## InAlPAs (space group Pmm2), on the lattice of InGaPAs
r²SCAN+D3(BJ) results
theoretical band gap: 1.32 eV

## wurtzite aluminum phosphide
DFT (PBEsol) results
theoretical band gap: 1.84 eV
experiment: AlP (F-43m): band gap 2.45 eV (300 K, indirect absorption edge)

## Pd2Ni2GeSi3 (space group Pm), +1.5% biaxial strain in the (010) plane
TPSS results
theoretical band gap: 0.00 eV

## Al2 La1 Lu1 O6 (space group R32), -1% [0001] uniaxial strain
DFT (PBE) results
theoretical band gap: 5.09 eV

## Mo1 O10 V2 W1 (space group P-4), -1% [100] uniaxial strain
hybrid DFT (HSE06) results
theoretical band gap: 2.64 eV

## scheelite-type rubidium perrhenate
HSE06@PBE results
theoretical band gap: 5.99 eV

## monoclinic hafnium oxide (space group P2_1/c), biaxial ε∥ = +3%, (100) plane
GW (G₀W₀@PBE) results
theoretical band gap: 5.45 eV
experiment: unstrained HfO2 (P21/c): band gap 5.9 eV

## Ca1 Cd2 P2 (space group P-3m1), +2% biaxial strain in (0001), no Poisson relaxation
HSE06@PBE results
theoretical band gap: 1.43 eV
experiment: unstrained Ca1 Cd2 P2 (P-3m1): band gap 1.58 eV (powder, photoluminescence)

## Pr2CuO4 (praseodymium cuprate) (space group I4/mmm), -3% [100] uniaxial strain, lateral dimensions fixed
DFT (PBEsol) results
theoretical band gap: 0.00 eV

## Al2 Ga1 In1 O6 (space group P-3m1)
DFT (LDA) results
theoretical band gap: 2.78 eV

## defect chalcopyrite zinc indium selenide, biaxial ε∥ = +1%, (001) plane
GLLB-SC results
theoretical band gap: 1.99 eV
experiment: unstrained ZnIn2Se4 (defect chalcopyrite, I-4): band gap 1.82 eV (298 K)

## Mo1 S1 Se1 (space group P-3m1), biaxial ε∥ = -4.5%, (0001) plane
GW (G₀W₀@PBE) results
remark: doubtful
theoretical band gap: 1.21 eV
experiment: Mo1 S1 Se1 (P3m1): band gap 1.96 eV (film, 1 layer, 13 K, scanning tunnelling spectroscopy)

## Mo1 Pt1 (space group Pmma)
rSCAN results
theoretical band gap: 0.00 eV

## Si1 Sn1 (space group P6_3mc), at 2 GPa
MS2 results
theoretical band gap: 0.71 eV

## Al1 In1 Mg1 O4 (space group R3m), at 4.5 GPa
hybrid DFT (HSE06) results
theoretical band gap: 4.26 eV

## Ga2 Li1 (space group Fm-3m), at the lattice parameters of AuGa2
PBE+SOC results
theoretical band gap: 0.00 eV